First-principles data

SevenNet-l3i5 (machine-learned potential) predicts that Pt$_{\mathrm{S}}^{×}$ (site 2 of 4) in Pt$_4$S$_4$Se$_3$Te [P1, no. 1] (24-atom supercell, elemental reference states) (remark: doubtful: it includes the strain energy of another functional's geometry) has an E$_{form}$ of 0.8 eV.
GGA-PBE gives a sheet of Bi$_2$Te$_2$S an ionisation energy of 5.4 eV.
GGA-PBEsol predicts that Pt$_{\mathrm{Co}}$ (12-fold site) in Co$_9$EuSi$_2$ [I4$_1$/amd, no. 141] (1 in every 18 substituted) has a total spin magnetic moment of the cell of 30.18 Bohr magnetons and a largest atomic spin magnetic moment of 6.395 Bohr magnetons.
MACE-MPA-0 (machine-learned potential) gives CoFeLi$_2$O$_4$ [C2/m, no. 12] (remark: without LO-TO splitting) a highest optical phonon frequency at Γ of 507 cm-1.
r2SCAN+D3(BJ) predicts that TiZrZn$_2$O$_6$ [C2/m, no. 12] has a directionally averaged hole effective mass (harmonic mean) of 0.922 m0.
rev-vdW-DF2 gives a sheet of ZnMnBr$_4$ [P2/m, no. 10] (1L nanosheet) a nearest-neighbor distance averaged over all atoms of 2.647 Å, a thickness excluding van der Waals radii of 3.029 Å, a lattice parameter a of 3.786 Å and a b of 6.585 Å.
GGA-PBE predicts that Ba$_4$Se$_3$S [Pm$\bar{3}$m, no. 221] has a mean electronic dielectric constant ε$_∞$ of 5.114, a n$_∞$ (orientational average) of 2.261 and a birefringence (n$_e$ − n$_o$) of 0.000.
GGA-PBEsol predicts that WMoNa$_4$O$_8$ [F$\bar{4}$3m, no. 216] has a formation enthalpy of -2.1 eV/atom.
GGA-PBE gives the (001) surface of LaLuO3 [Pnma] (11.6 Å film) a theoretical lowest direct band-gap energy E$_{dir}$ of 3.072 eV. When LaLuO3 (Pnma) is measured, the optical gap is 5.6 eV (at an unstated temperature, on a single crystal).
GGA-PBE gives ScInS$_3$ [P6$_3$/mmc, no. 194] a formation enthalpy of -1.1 eV/atom.
r²SCAN gives Sn$_4$Ni$_3$ [C2/m, no. 12] a DOS near E$_F$ (about ±0.2 eV) of 0.409 states/eV per atom.
r²SCAN gives the (001) surface of B20 RhSi [P213] (7.1 Å film) (remark: doubtful: it includes the strain energy of another functional's geometry) a surface formation energy of 1.5 J m⁻².
GGA-PBE predicts that Ni$_2$LaP$_2$ (100) [I4/mmm, no. 139] (slab thickness = 6.0 Å) has a vacuum work function of 3.9 eV.
HSE06@PBE predicts that the (110) surface of rock-salt RbH [Fm-3m] (6.3 Å film) has a theoretical lowest direct band-gap energy E$_{dir}$ of 3.115 eV. Experiment gives bulk RbH (Fm-3m) an optical gap of 4.91 eV (at an unstated temperature, by optical transmission).
GGA-PBE predicts that Al$_2$GaAsSb$_2$ [P3m1, no. 156] has a lattice parameter a of 4.290 Å and a c of 10.48 Å.
HSE06@PBE gives Al$_2$GaAs$_2$P (11$\bar{2}$0) [P3m1, no. 156] (slab thickness = 4.0 Å) a theoretical E$_{gap}$ of 2.7 eV.
r2SCAN+rVV10 gives a sheet of BP [P6$_3$/mmc, no. 194] (3L) an effective mass of electrons of 0.06 m0.
GGA-PBE predicts that PdRuSi$_4$ (11$\bar{2}$0) [R$\bar{3}$m, no. 166] (slab thickness = 8.1 Å) has a nearest-neighbor distance averaged over all atoms of 2.433 Å, a geometric slab thickness excluding atomic radii of 6.353 Å and a minimum atomic pair distance r$_{min}$ of 2.364 Å.
MACE-MPA-0 (machine-learned potential) gives 3R-InCuO$_2$ (11$\bar{2}$0) (slab thickness = 10.1 Å) a surface formation energy of 0.8 J m⁻².
r²SCAN gives the (001) surface of Pd4Se [P-421c] (5.6 Å film) (remark: doubtful: it includes the strain energy of another functional's geometry) a surface formation energy of 1.0 J m⁻².
GGA-PBE predicts that Br$_{\mathrm{I}}^{×}$ in CsGeBr$_2$I [Pm, no. 6] (30-atom supercell, elemental reference states) (remark: doubtful: it includes the strain energy of another functional's geometry) has an E$_{form}$ of -0.6 eV.
PBE+D3(BJ) predicts that a sheet of Bi$_3$SbTe$_6$ [Cm, no. 8] (1L nanosheet) has a theoretical E$_{gap}$ of 0.9 eV.
RPBE predicts that GaInScN$_3$ [P3m1, no. 156] (remark: doubtful: it includes the strain energy of another functional's geometry) has a formation enthalpy of -0.3 eV/atom.
GGA-PBE gives the (110) surface of CsKF2 [P4/mmm] (5.8 Å film) a nearest-neighbor distance averaged over all atoms of 2.729 Å, a geometric slab thickness excluding atomic radii of 3.298 Å and a minimum atomic pair distance r$_{min}$ of 2.539 Å.
rVV10 gives ω-Zr (0001) (slab thickness = 14.5 Å) a DOS near E$_F$ (about ±0.2 eV) of 1.245 states/eV per atom.
GGA-PBEsol gives FeTeS (100) [Pmn2$_1$, no. 31] (slab thickness = 3.6 Å) (remark: doubtful) a nearest-neighbor distance averaged over all atoms of 2.219 Å, a geometric slab thickness excluding atomic radii of 2.544 Å and a minimum atomic pair distance r$_{min}$ of 2.111 Å.
r²SCAN gives MgZnSe2 [R3m] a theoretical E$_{gap}$ of 2.2 eV.
r²SCAN gives NbHf$_2$TiO$_8$ [C2/m, no. 12] a largest atomic spin magnetic moment of 0.634 Bohr magnetons.
GGA-PBE predicts that O$_{\mathrm{N}}$ (next to 3 In and 1 Sc) in Sc$_2$GaInN$_4$ [P3m1, no. 156] (1 in every 16 substituted) has a theoretical width of the largest electronic gap close to E$_F$ of 1.236 eV and a theoretical energy gap between occupied and unoccupied states of 0.000 eV.
HSE06@PBE gives V$_{\mathrm{Se}}^{×}$ (next to 3 Cd and 1 Zn) in Zn$_2$Cd$_3$S$_3$Se$_2$ [Cm, no. 8] (30 atoms/cell) a theoretical width of the largest electronic gap close to E$_F$ of 1.893 eV and a theoretical energy gap between occupied and unoccupied states of 1.893 eV.
MACE-MPA-0 (machine-learned potential) gives V$_{\mathrm{In}}^{×}$ (site 1 of 3) in In$_6$AsSb$_5$ [P$\bar{4}$m2, no. 115] (24-atom supercell, elemental reference states) an E$_{form}$ of 2.0 eV.
MACE-MPA-0 (machine-learned potential) predicts that S$_{\mathrm{Sb}}$ (site 2 of 3) in Ga$_5$InAs$_3$Sb$_3$ [P3m1, no. 156] (1 in every 9 substituted) has a substitutional energy of -0.4 eV.